Calculated properties

DFT (PBE) run on MoWSe4, sheet finished: electron affinity = 3.76 eV
DFT (PBE) run on zinc-blende cadmium(II) telluride in F-43m, #216, uniaxial strain ∥ [110]: +2.4% finished: volume = 36.2 Å³ per atom [measured: unstrained CdTe (F-43m): volume 34.01 Å³/atom (diffraction)]
DFT (PBEsol) run on Ge1 Pt2 Si1 in Pmn21, #31, ε_biax = +1.5% in the (001) plane finished: density of states within about 0.2 eV of the Fermi level = 0.251 states/eV per atom
DFT (PBE) run on tungsten monophosphide in I41md, #109 finished: density of states within about 0.2 eV of the Fermi level = 0.526 states/eV per atom, mean Fermi velocity = 4.816 10⁵ m/s
r2SCAN meta-GGA run on O10 Ru1 V2 W1 in Pmn21, #31, ε_biax = +1% in the (001) plane finished: energy relative to the unstrained cell = 1.397 meV/atom, mean in-plane stress, positive in tension = 1.381 GPa
DFT (PBEsol) run on stannite-type copper cadmium tin selenide, ε_biax = -2.4% in the (001) plane finished: theoretical band gap = 0.00 eV [measured: unstrained Cu2CdSnSe4 (I-42m): band gap 0.9 eV]
DFT (PBEsol) run on Mg1 S1 Se1 Zn1 in P3m1, #156, uniaxial strain ∥ [0001]: +1.6% finished: static permittivity = 8.5
AM05 run on T2-V5B2Si, ε_biax = +2% in the (001) plane finished: volume = 11.3 Å³ per atom [measured: unstrained V5B2Si (I4/mcm): volume 11.38 Å³/atom (diffraction)]
optB88-vdW run on rock-salt PbTe in Fm-3m, +2% uniaxial strain along [001] finished: volume = 37.5 Å³ per atom [measured: unstrained PbTe (Fm-3m): volume 33.90 Å³/atom (diffraction)]
vdW-DF-C09 run on Mo1 Nb3 S8 in Pmm2, #25, uniaxial strain ∥ [001]: +1% (remark: doubtful) finished: density of states within about 0.4 eV of the Fermi level = 0.579 states/eV per atom
DFT (PBEsol) run on Al1 Ce2 O6 Ru1 in P4/mmm, #123 finished: density = 7.502 g/cm³, mean distance to the nearest neighbour = 2.043 Å, lattice constant a = 3.833 Å, lattice constant c = 7.599 Å, mean distance from the Ce site to its 12 nearest neighbours = 2.703 Å
PET-OMAD-S (machine-learned potential) run on Al2 Ba1 O6 Zr1 in R32, #155, P = 4 GPa finished: lowest optical phonon at the zone centre (negative if imaginary) = -253.7 cm⁻¹
DFT (PBEsol) run on barium ferroniobate in I4/mmm, #139 (remark: doubtful) finished: energy relative to the P4/mmm order with 33% unlike pairs = -10.12 meV/atom
DFT (PBEsol) run on B4 Hf1 Nb1 in P6/mmm, #191 finished: bulk modulus = 281 GPa
DFT-LDA run on Na2Cd2CTe in Pmm2 finished: density of states within about 0.2 eV of the Fermi level = 0.051 states/eV per atom
DFT (PBE) run on Hf1 Mo2 N4 W1 in P2/m, #10, P = 2 GPa finished: theoretical band gap = 0.00 eV
rev-vdW-DF2 run on WVMo2Te8 in P3m1 finished: energy of formation = -0.21 eV per atom
PBE0@PBE run on Ag1 F4 Li1 in P21/c, #14, uniaxial strain ∥ [100]: +4.5% finished: theoretical smallest direct gap = 4.538 eV
MACE-MPA-0 (machine-learned potential) run on C1 Hf1 N2 V2 in P3m1, #156 finished: elastic constant C44 = 152.8 GPa, Poisson's ratio (Hill average) = 0.286, longitudinal speed of sound in a polycrystal = 7.009 km/s, transverse speed of sound in a polycrystal = 3.839 km/s, elastic Debye temperature = 594.9 K
r2SCAN meta-GGA run on MnAl2O4 spinel in Fd-3m, -1.6% biaxial strain in the (001) plane finished: theoretical smallest direct gap = 3.205 eV
DFT (PBEsol) run on Na2AgSbBr6 in Fm-3m finished: volume = 32.9 Å³ per atom
PBE0@PBE run on tetragonal tungstic oxide in P4/nmm, #129, -1.5% (100) biaxial strain, out-of-plane dimension fixed finished: theoretical smallest direct gap = 2.855 eV [measured: unstrained WO3 (P21/c): smallest direct gap 3.5 eV (direct optical gap, photoelectrochemical)]
LAK run on TiPtSi2 in Pmn21 finished: density of states within about 0.2 eV of the Fermi level = 0.312 states/eV per atom
DFT (PBEsol) run on HfMoCSi in R3m, on the lattice of TiMoCSi finished: density of states within about 0.2 eV of the Fermi level = 0.609 states/eV per atom, mean Fermi velocity = 3.870 10⁵ m/s
GFN1-xTB (tight binding) run on W4SSe7 in Pm finished: volume = 18.6 Å³ per atom
DFT (PBEsol) run on Al2 Ga1 Sb3 in P3m1, #156 finished: shear modulus (Hill average) = 29.56 GPa, Young's modulus (Hill average) = 74.83 GPa, elastic constant C11 = 97.87 GPa, elastic constant C12 = 33.74 GPa, elastic constant C13 = 28.05 GPa
DFT-LDA run on Nb4VC2N3 in P-6m2, -2.25% uniaxial strain along [11-20], other dimensions held finished: theoretical band gap = 0.00 eV
DFT (PBE) run on sodium iron arsenide in P4/nmm, #129, uniaxial strain ∥ [001]: +1% (remark: doubtful) finished: mean transverse strain = -0.181 %
DFT (PBE) run on Al1 Cd1 Ga1 S4 in P2, #3, uniaxial strain ∥ [100]: -1% finished: theoretical smallest direct gap = 2.429 eV
PBE0 run on α-quartz germanium oxide in P3221, #154 finished: theoretical smallest direct gap = 5.918 eV [measured: band gap 6.6 eV (hexagonal, quartz type)]
DFT-LDA run on Ni1 Pd1 in P-3m1, #164 finished: density of states within about 0.2 eV of the Fermi level = 2.063 states/eV per atom, mean Fermi velocity = 1.925 10⁵ m/s, spin polarisation near the Fermi level = -73.17 %, largest spin moment on one atom = 0.802 μB
PET-OMAD-S (machine-learned potential) run on Cd8 S1 Se1 Te6 in Pmm2, #25 finished: energy of formation = -0.42 eV per atom